Simulation summary

At the GGA-PBE level, LaPd in I41/amd shows a mean atomic volume of 26.0 Å³ per atom.

At the r²SCAN level, calcium tetrafluoroberyllate in P6222, no. 180 shows a mean atomic volume of 14.2 Å³ per atom.

According to r²SCAN, scheelite-type silver pertechnetate has a mean atomic volume of 13.5 Å³ per atom. When AgTcO4 (I41/a) is measured, the volume is 13.84 Å³/atom (100 K, diffraction).

At the r²SCAN level, Hf8Cu16Si16H in Cm (no spin) shows a mean atomic volume of 13.8 Å³ per atom.

According to optB86b-vdW, thallium(I) hexafluoroantimonate in R-3, no. 148 has a mean atomic volume of 16.3 Å³ per atom.

At the r²SCAN level, europium hydride bromide in P4/nmm, no. 129 shows a mean atomic volume of 20.8 Å³ per atom.

According to r²SCAN, Li6O2Te in Fd-3m has a mean atomic volume of 13.1 Å³ per atom.

According to r²SCAN, CsMoTeO6 in C2, no. 5 has a mean atomic volume of 16.3 Å³ per atom.

At the r²SCAN level, Zr3Mn3BeAs2 in P-62m shows a mean atomic volume of 16.1 Å³ per atom.

At the GGA-PBE level, Y2Ru in I4/mcm, no. 140 shows a mean atomic volume of 24.5 Å³ per atom.

According to r²SCAN+rVV10, KTlF2 in P21/c, no. 14 has a mean atomic volume of 19.6 Å³ per atom.

According to GGA-PBE, LiB in P63/mmc has a mean atomic volume of 10.8 Å³ per atom.

According to r²SCAN, LiEr2Ni2 in P4/mbm, no. 127 has a mean atomic volume of 18.9 Å³ per atom.

According to optB86b-vdW, NaAs4O6I in P6/mmm, no. 191 has a mean atomic volume of 18.0 Å³ per atom.

According to r²SCAN, Pd2TiAl in P63/mmc, no. 194 has a mean atomic volume of 15.8 Å³ per atom.

At the r²SCAN level, Lu3HfCN3 in R3m, no. 160 shows a mean atomic volume of 13.1 Å³ per atom.

At the r²SCAN level, Pd8Sn2As in P4/mmm shows a mean atomic volume of 16.1 Å³ per atom.

According to r²SCAN, AcPdGa3 in Cmcm, no. 63 has a mean atomic volume of 20.8 Å³ per atom.

At the vdW-DF3-opt2 level, Bi(IO3)2Cl in P-1, no. 2 shows a mean atomic volume of 20.6 Å³ per atom.

According to r²SCAN+rVV10, thallous carbonate in C2/m, no. 12 has a mean atomic volume of 17.1 Å³ per atom.

At the r²SCAN level, Cd(HF)(AsF6)2 in P21/c, no. 14 shows a mean atomic volume of 13.3 Å³ per atom. Measurements on it find a volume of 13.16 Å³/atom (200 K, diffraction).

At the r²SCAN+rVV10 level, Pb4O3IF in P42/mnm, no. 136 shows a mean atomic volume of 21.6 Å³ per atom.

At the r²SCAN level, RbNaMoO4 in I-4 shows a mean atomic volume of 20.0 Å³ per atom.

According to r²SCAN, PrScPt in I4/mmm (no spin) has a mean atomic volume of 24.4 Å³ per atom.